{"formula": "trigonal CGeSiSn(11-20)", "sg": "No. 156", "case": "3.7 Å thick film", "xc": "DFT-LDA", "remark": "doubtful: it includes the strain energy of another functional's geometry", "surface energy σ [J/m2]": 0.87}
{"formula": "orthorhombic MgN₂Si", "xc": "CHGNet 0.3.0+D3(BJ) (machine-learned potential)", "cell volume per atom [Å³/atom]": 10.6}
{"formula": "antifluorite Li2Se", "sg": "Fm-3m", "case": "(110) surface, 17.0 Å film", "xc": "HSE06@PBE", "electron affinity (EA) [eV]": 1.87}
{"formula": "trigonal Ga₂NP(11-20)", "sg": "No. 156", "case": "5.3 Å thick film", "xc": "PET-OMat-S (machine-learned potential)", "surface energy σ [J/m2]": 0.55}
{"formula": "orthorhombic Al₃Hf₂", "sg": "No. 43", "xc": "PET-OMAD-S (machine-learned potential)", "formation energy from the elements [eV per atom]": -0.42}
{"formula": "rock-salt SnSe", "sg": "Fm-3m", "case": "(110) surface, 8.4 Å film", "xc": "DFT-LDA", "electron affinity (EA) [eV]": 4.17, "expt.": "SnSe (orthorhombic (GeS-type, Pnma)): electron affinity 4.03 eV ((100) face, photoemission plus optical absorption)"}
{"formula": "monoclinic CNNb₄(010)", "sg": "No. 11", "case": "9.3 Å thick film", "xc": "r2SCAN+rVV10", "remark": "doubtful: it includes the strain energy of another functional's geometry", "surface energy σ [J/m2]": 3.28}
{"formula": "rocksalt BiY(001)", "case": "19.0 Å thick film", "xc": "LDA (VWN)", "average DOS within approximately ±0.2 eV of the Fermi level [states/eV per atom]": 0.131}
{"formula": "γ-Ge₃N₄", "case": "Va_N (q = 0), 28-site supercell", "xc": "DFT (PBEsol)", "avg. 1NN radial relaxation around the defect (+ outward, − inward) [Å]": 0.001, "maximum atomic displacement in the host lattice [Å]": 0.143}
{"formula": "rhombohedral Al₁₀Cu₄Ru", "sg": "No. 166", "case": "Cd_Al (site 5 of 5), 3.33% Cd doping", "xc": "DFT (PBEsol)", "a [Å]": 4.065, "lattice constant c [Å]": 50.42, "avg. dopant–NN distance (4 neighbors) [Å]": 2.594, "ΔV/V (per-atom volumes) [%]": 0.912}
{"formula": "Cs", "case": "thin (110)-oriented layer, ≈8 Å thick, Cs → Cd substitution at the outermost Cs sites", "xc": "r2SCAN+D3(BJ)", "E_vac − EF [eV]": 2.91}
{"formula": "BaMnGe", "sg": "P4/nmm", "case": "(100) surface, 9.9 Å film", "xc": "DFT-LDA", "remark": "doubtful: this method may have relaxed the cell to another structure than the given one", "⟨dNN⟩ [Å]": 2.572, "separation of the film's two opposite outermost atomic planes [Å]": 7.458, "shortest interatomic distance [Å]": 2.292}
{"formula": "monoclinic Cd₃Mg₃S₂Se₄", "sg": "No. 8", "xc": "PBE+D2", "calculated electronic band gap [eV]": 1.47}
{"formula": "rhombohedral Pd₄Se₇Te", "sg": "No. 146", "xc": "DFT (PBEsol)", "average DOS within approximately ±0.4 eV of the Fermi level [states/eV per atom]": 0.562, "ΔH_mix relative to PdTe₂ (Pa-3) and PdSe₂ (Pa-3) [meV/atom]": 7.840}
{"formula": "rhombohedral NiRu(11-20)", "sg": "No. 166", "case": "5.2 Å thick film", "xc": "PET-OMat-S (machine-learned potential)", "surface energy σ [J/m2]": 2.42}
{"formula": "powellite (CaMoO₄)", "case": "(001) facet, 11.6 Å thick film", "xc": "HSE06@PBE", "calculated direct gap Eg,dir [eV]": 5.150, "expt.": "bulk CaMoO4 (I41/a): band gap 3.87 eV (powder, optical band gap)"}
{"formula": "hexagonal GeSn(10-10)", "sg": "No. 186", "case": "slab thickness 11.2 Å, H-passivated", "xc": "DFT (PBEsol)", "ionization energy [eV]": 4.36}
{"formula": "orthorhombic Ru₂Si₃WZr₃(010)", "sg": "No. 38", "case": "11.9 Å thick film", "xc": "DFT (PBE)", "surface energy σ [J/m2]": 2.47}
{"formula": "α′-Ag₃In", "case": "Va_In (q = 0), 32-atom host supercell, In-rich regime", "xc": "DFT (PBE)", "remark": "doubtful: it includes the strain energy of another functional's geometry", "energy of formation [eV]": 0.41}
{"formula": "rhombohedral Fe₂Ni₃", "sg": "No. 166", "xc": "DFT (PBE)", "a [Å]": 2.509, "lattice constant c [Å]": 30.99}
{"formula": "Sn3SiO8", "sg": "Cmmm", "xc": "DFT (PBEsol)", "cell volume per atom [Å³/atom]": 11.0}
{"formula": "beta-N₄Si₃", "sg": "No. 176", "case": "Hᵢ (q = 0), 28-atom host supercell, Si-rich regime", "xc": "PBEsol+D3(BJ)", "remark": "doubtful: it includes the strain energy of another functional's geometry", "energy of formation [eV]": 3.41}
{"formula": "kyanite (Al₂O₅Si)", "sg": "No. 2", "case": "Va_Si (q = 0) (site 1 of 2), 32-atom simulation cell, with respect to the elemental phases", "xc": "AM05", "remark": "doubtful: it includes the strain energy of another functional's geometry", "energy of formation [eV]": 15.24}
{"formula": "tetragonal GeHfO₈SiZr", "sg": "No. 82", "xc": "MACE-MPA-0+D3(BJ) (machine-learned potential)", "θD from the mean sound velocity [K]": 578.3}
{"formula": "α-quartz O₂Si(0001)", "sg": "No. 154", "case": "12.7 Å thick film", "xc": "r2SCAN meta-GGA", "ionization energy [eV]": 8.70, "expt.": "O2Si (amorphous): ionisation energy 9.4 eV"}
{"formula": "ScInO3", "sg": "R-3", "case": "(0001) surface, 19.2 Å film", "xc": "DFT (PBEsol)", "surface energy σ [J/m2]": 1.23}
{"formula": "monoclinic MoS₄Se₄W₃", "sg": "No. 6", "case": "Se_W (q = 0) (site 1 of 3), 24-site supercell", "xc": "PBE+D3(BJ)", "avg. 1NN radial relaxation around the defect (+ outward, − inward) [Å]": 0.074, "maximum atomic displacement in the host lattice [Å]": 0.147}
{"formula": "orthorhombic Cs₂O(001)", "sg": "No. 58", "case": "6.3 Å thick film", "xc": "DFT (PBEsol)", "ionization energy [eV]": 1.69}
{"formula": "Hf3C2N", "sg": "Immm", "case": "(010) surface, 9.1 Å film", "xc": "AM05", "average DOS within approximately ±0.2 eV of the Fermi level [states/eV per atom]": 0.151}
{"formula": "SnO2", "case": "(100) film, about 11 Å thick", "xc": "HSE06 hybrid DFT", "calculated electronic band gap [eV]": 2.11}
{"formula": "NbSiC2", "sg": "P3m1", "case": "(11-20) surface, 9.7 Å film", "xc": "DFT (PBE)", "E_vac − EF [eV]": 3.85}
{"formula": "Ba2YNbO6", "sg": "Fm-3m", "xc": "WC", "remark": "doubtful: it includes the strain energy of another functional's geometry", "formation energy from the elements [eV per atom]": -3.31}